RbMo3Se3 (P63/m) | hybrid DFT (HSE06) | calculated electronic band gap: 0.00 eV
Li2MgPuS4 (P2/m) | hybrid DFT (HSE06) | calculated electronic band gap: 1.83 eV
Pb2TmSbO6 (R-3) | hybrid DFT (HSE06) (remark: 4f levels left out) | calculated electronic band gap: 3.99 eV
Ca3Ti2O7 (I4/mmm) | hybrid DFT (HSE06) | calculated electronic band gap: 3.40 eV; vs experimental value: Ca3Ti2O7 (Cmc21): band gap 3.94 eV (single crystal, 300 K, optical absorption)
Tl3U2PuTe6 (C2/m) | hybrid DFT (HSE06) | calculated electronic band gap: 1.05 eV
Hf2CrZn (P4/mmm) | DFT (r2SCAN) | calculated electronic band gap: 0.00 eV
Li4Y3VO8 (C2) | hybrid DFT (HSE06) | calculated electronic band gap: 3.27 eV
Na2SrCl4 (Cmcm) | r2SCAN+rVV10 | calculated electronic band gap: 5.64 eV
GdRhBr6 (C2) | hybrid DFT (HSE06) | calculated electronic band gap: 2.77 eV
Ba6BiSb2As (P21/c) | r2SCAN+rVV10 | calculated electronic band gap: 0.97 eV
Ca11Mn2N10 (Cm) | hybrid DFT (HSE06) | calculated electronic band gap: 1.54 eV
C12H12CuN2O6S (C2/c) | r2SCAN+rVV10 | calculated electronic band gap: 2.00 eV